formula	symmetry	case	method	remark	result	observed
CdHgZnS3	Imm2, No. 44	-	DFT-PBEsol	-	lowest optical phonon at the zone centre (negative if imaginary) 30.36 cm⁻¹	-
ordered Ba0.5Ca0.5Si2	P-3m1, No. 164	-	DFT-PBE	-	volume 23.4 Å³/atom	-
ordered Zr0.25Ti0.75Si	Pm, No. 6	uniaxial [010] strain of -1%	DFT-PBE	-	density of states within about 0.2 eV of the Fermi level 0.317 states/eV per atom; energy relative to the unstrained cell 1.153 meV/atom; uniaxial stress, positive in tension -2.002 GPa	-
In2GaBAs4	Pm, No. 6	-	DFT (LDA)	doubtful: it includes the strain energy of another functional's geometry	formation energy -0.01 eV/atom	-
Be2GaN2Cl	P-6m2, No. 187	-	RPBE	-	computed smallest direct gap 1.224 eV	-
GePb5	P3m1, No. 156	-	SCAN	-	computed band gap 0.00 eV	-
TlSbO3	R-3, No. 148	-	DFT-PBE	-	mean electron effective mass 0.72 m_e	-
silicon carbide	Cm, No. 8	-	RPBE+D3	-	density of states within about 0.2 eV of the Fermi level 0.168 states/eV per atom	-
RuCo3Si8	C2/m, No. 12	-	revTPSS	-	volume 13.0 Å³/atom	-
SnSiGeO6	P2, No. 3	-	HSE06@PBE	-	computed band gap 4.56 eV	-
HfTa2Nb4N7	Cm, No. 8	-	DFT-r2SCAN	-	volume 11.1 Å³/atom	-
B2NAs	P-4m2, No. 115	lattice parameters set to B2NP values	DFT-PBE	-	mean distance to the nearest neighbour 1.727 Å; mean distance from the As site to its 4 nearest neighbours 1.937 Å	-
natisite-type lithium titanium silicate	-	+1.5% biaxial strain in (001), no Poisson relaxation	DFT-r2SCAN	-	mean electron effective mass 2.49 m_e	-
ZrSnCl6	P-31m	-	rev-vdW-DF2	-	hole mass (harmonic mean over directions) 0.751 m_e	-
K5AgS3	P-62m, No. 189	biaxial ε_∥ = +1%, (0001) plane	HSE06@PBE	-	computed smallest direct gap 2.112 eV	-
grattarolaite (Fe3PO7)	R3m, No. 160	biaxial ε_∥ = -0.75%, (0001) plane	DFT-PBEsol	not the ground state	lattice constant a 7.984 Å; lattice constant c 6.973 Å; density 4.018 g/cm³; mean distance to the nearest neighbour 1.738 Å; shortest distance from P to its first shell of neighbours 1.534 Å; longest distance from P to its first shell of neighbours 1.574 Å	unstrained Fe3PO7 (R3m): density 4.06 g/cm³ (single crystal, 298 K, X-ray diffraction); unstrained Fe3PO7 (rhombohedral, hexagonal setting, R3m): a = 7.999, c = 6.852 Å (100 K, synchrotron X-ray powder diffraction)